DFT results

[GGA-PBEsol] LiCa2AgP2 in P-6m2: hole mass (harmonic mean over directions) = 0.137 m_e, shear modulus (Hill average) = 40.72 GPa, Young's modulus (Hill average) = 100.2 GPa, elastic constant C11 = 143.9 GPa, elastic constant C12 = 52.58 GPa
[r²SCAN] FeCoMn in Pnma: density of states within about 0.4 eV of the Fermi level = 1.164 states/eV per atom
[GGA-PBEsol] Ni3Au4 in I4/mmm, -1.2% [100] uniaxial strain: lattice constant c = 24.82 Å, density = 16.16 g/cm³, mean distance to the nearest neighbour = 2.560 Å, shortest distance from Au to its first shell of neighbours = 2.629 Å, longest distance from Au to its first shell of neighbours = 3.012 Å, mean transverse strain = 0.582 %
[SOGGA] SrGeCl6 in R-3m (remark: doubtful: it relaxed to a cell whose proportions differ from the given one's by over 8%): mean electron effective mass = 0.44 electron masses
[rVV10] Hf2Zr2Se7Te in Cm, at 1.5 GPa: volume = 25.6 Å³ per atom
[HSE06+BSE] LaIrH6 in R-3m, lattice parameters set to LaCrH6 values: refractive index at 589 nm with excitons = 2.728
[GGA-PBEsol] Pd6Ge2Si in P-62m: lowest optical phonon at the zone centre (negative if imaginary) = 65.02 cm⁻¹
[GGA-PBEsol] SrCaFe2O4 in I4/mmm: computed band gap = 0.00 eV
[r²SCAN] Hf4Mn in I4/m: formation energy = 0.02 eV per atom
[GGA-PBEsol] VFe5Cu2 in I4/mmm (remark: doubtful): formation energy = 0.07 eV per atom
[MACE-MPA-0 (machine-learned potential)] MoPd2Cu in Fmmm: bulk modulus = 189 GPa
[r2SCAN+D4] CH6F6N3P in R-3m: volume = 9.1 Å³ per atom [experiment: volume = 9.95 Å³/atom (diffraction)]
[GFN1-xTB (tight binding)] Pb4CdSeTe4 in I4/mmm: lowest optical phonon at the zone centre (negative if imaginary) = 21.03 cm⁻¹
[PBEsol+SOC] SrMg4Ag5 in P4/mmm: computed band gap = 0.00 eV
[rev-vdW-DF2] NbSn3S2Se6 in P2/m, -0.5% uniaxial strain along [001]: density of states within about 0.4 eV of the Fermi level = 0.297 states/eV per atom, energy relative to the unstrained cell = 0.198 meV/atom, uniaxial stress, positive in tension = -0.457 GPa
[HSE06+D3(BJ)] AsSb in P63/mmc (remark: doubtful: it includes the strain energy of another functional's geometry): formation energy = 0.16 eV per atom